compound  space group  measured  functional  remark  formation energy per atom [eV per atom]
Ag8Al  I4/mmm  -  PET-MAD-S 1.6 (machine-learned potential)  -  0.00
PbInGaO$_{4}$  Imma  -  r2SCAN  -  -1.70
Cs$_{2}$MoO$_{2}$S$_{2}$  C2/c  -  r2SCAN  -  -1.77
TlGeSbBr$_{6}$  P312  -  PBEsol  -  -0.77
SnGeTe$_{2}$  Cm  -  PBEsol  -  -0.19
Mg$_{3}$Bi$_{2}$  R-3c  Mg3Bi2 (P-3m1): formation enthalpy -126.8 kJ/mol  PET-MAD-S 1.6 (machine-learned potential)  -  -0.28
Mg$_{3}$La$_{3}$Pd$_{2}$In  P-62m  -  SevenNet-l3i5 (machine-learned potential)  -  -0.56
CaGe$_{4}$O$_{9}$  C2  -  LAK  doubtful: it includes the strain energy of another functional's geometry  -2.15
LaScIn  P4/nmm  -  r2SCAN  -  -0.45
D024 TiPd$_{3}$  P6$_{3}$/mmc  formation enthalpy -260 kJ/mol (powder, direct synthesis calorimetry)  rev-vdW-DF2  doubtful: it includes the strain energy of another functional's geometry  -0.66
LaSc$_{3}$Co$_{4}$Ge$_{2}$Si$_{2}$  I4mm  -  r2SCAN  -  -0.63
La8Sb5S3  R-3m  -  HSE06  -  -1.80
VCo$_{5}$  C2/m  -  r2SCAN  doubtful  -0.02
La2PdAs  Cmcm  -  PBEsol  -  -1.10
B20 PtAl  -  formation enthalpy -47.95 kcal/mol (298 K)  LDA  doubtful: it includes the strain energy of another functional's geometry  -1.07
In$_{2}$B$_{5}$N$_{7}$  Cm  -  r2SCAN  -  -0.52
PdPt$_{5}$Sn$_{8}$  P2/m  -  PBEsol  -  -0.54
TiVWCo$_{9}$  R3m  -  r2SCAN  doubtful: it includes the strain energy of another functional's geometry  0.00
TaMo  Pmmm  -  LDA  doubtful: it includes the strain energy of another functional's geometry  -0.15
Mo4S2Te3Se3  Pm  -  SCAN+rVV10  -  -0.59
PdFeCu$_{3}$Ni$_{2}$  P1  -  r2SCAN  -  0.01
Cs$_{2}$CaSe$_{2}$  Ibam  -  r2SCAN+SOC  doubtful: it includes the strain energy of another functional's geometry  -1.67
CoNi$_{5}$Zn$_{6}$  Cmmm  -  PET-OMat-S (machine-learned potential)  -  -0.21
Sr2In3  Fdd2  -  r2SCAN  -  -0.55